First-principles data

## monoclinic Ti$_5$ZrN$_6$ [C2/m]
PET-OMat-S (machine-learned potential) results
mean atomic volume: 10.1 Å³ per atom

## rhombohedral ordered In$_{0.5}$Ga$_{1.5}$O$_3$ [R3]
r²SCAN results
mean atomic volume: 10.3 Å³ per atom

## orthorhombic ScLa [Pmma]
GGA-PBEsol results
mean atomic volume: 28.9 Å³ per atom

## monoclinic SnGe$_2$Se$_3$ [Cm]
PET-OMat-S (machine-learned potential) results
mean atomic volume: 25.6 Å³ per atom

## tetragonal TaNaS$_2$O [P4/mmm]
DFT-LDA results
mean atomic volume: 17.8 Å³ per atom

## monoclinic ordered Mg$_{0.8}$Zn$_{0.2}$O [C2/m]
GGA-PBEsol results
mean atomic volume: 9.4 Å³ per atom

## triclinic ordered Si$_{2.5}$Ge$_{0.5}$C$_2$ [P1]
GGA-PBE results
mean atomic volume: 12.6 Å³ per atom

## hcp Pb [P63/mmc]
rev-vdW-DF2 results
mean atomic volume: 30.8 Å³ per atom
lab value: volume 29.31 Å³/atom (diffraction)